alpha-TeVO₄, +4.5% uniaxial strain along [100], other dimensions held by DFT-PBE (remark: doubtful) → directionally averaged hole effective mass (harmonic mean) 3.779 m₀
orthorhombic ordered AlP₀.₂₅Sb₀.₇₅ (#25) by PET-OMAD-S (machine-learned potential) → Debye characteristic temperature from elastic data 305.0 K
rhombohedral Sb₂SSeTe (#160), +0.75% biaxial strain in the (0001) plane by PBE+D3(BJ) → lowest Γ-point phonon frequency excluding acoustic modes (imaginary reported as negative) 48.98 cm⁻¹
In5Ga3 (Pmmm) by revPBE+D3(BJ) → near-Fermi-level density of states (DOS, window half-width ≈ 0.2 eV) 0.421 states/eV per atom
orthorhombic ordered HfGa₀.₅Al₀.₅ (#65) by PET-OMAD-S (machine-learned potential) → lowest Γ-point phonon frequency excluding acoustic modes (imaginary reported as negative) 55.04 cm⁻¹
trigonal ordered Hg₀.₂₅Zn₀.₇₅Te (#156) by SevenNet-l3i5+D3(BJ) (machine-learned potential) → V/N 29.9 Å3/atom
ZrTiO4 (P21/m) by DFT-PBE → calculated bandgap energy 2.82 eV [measured: ZrTiO4 (alloy, Pbcn): band gap = 3.65 eV (diffuse reflectance at room temperature)]
hexagonal Ge₃Hf₃N₈ (#174), -3% biaxial strain in the (0001) plane, other dimensions held by TPSS → electron band mass 0.32 m₀
tetragonal NbZrSi₂O₈ (#82) by MACE-MPA-0 (machine-learned potential) → K0 220 GPa
Pb2ZrTaO6 (P4/mmm) by DFT-PBE → near-Fermi-level density of states (DOS, window half-width ≈ 0.2 eV) 0.331 states/eV per atom
2H-GaP by DFT-PBE → V/N 21.3 Å3/atom [measured: GaP (F-43m): volume = 20.24 Å³/atom (diffraction)]
orthorhombic HfSi (#65) by AM05 → heat of formation -0.58 eV/atom [measured: HfSi (Pnma): formation enthalpy = -34 kcal/mol, or -0.737 eV/atom (298 K, listed as formation energy)]
BiSbSe₃, nanosheet, +2% biaxial strain in its plane by DFT-PBEsol → lowest Γ-point phonon frequency excluding acoustic modes (imaginary reported as negative) 45.20 cm⁻¹
orthorhombic Ti₂WRu₃ (#65) by DFT-PBE → unit-cell parameter a 4.405 Å, lattice constant b 13.23 Å, unit-cell parameter c 3.044 Å, density 10.91 g/cm³, mean nearest-neighbour distance 2.666 Å, shortest Ti–neighbor distance in the first coordination shell 2.663 Å
Ge3C (P3m1), at 12 GPa by DFT (LDA) → change in cell volume -9.552 %
tetragonal Al₂InN₃ (#139) by DFT-PBEsol → density 5.860 g/cm³, mean nearest-neighbour distance 2.021 Å, unit-cell parameter a 3.050 Å, unit-cell parameter c 12.84 Å, mean Al-site bond distance (CN = 6) 2.133 Å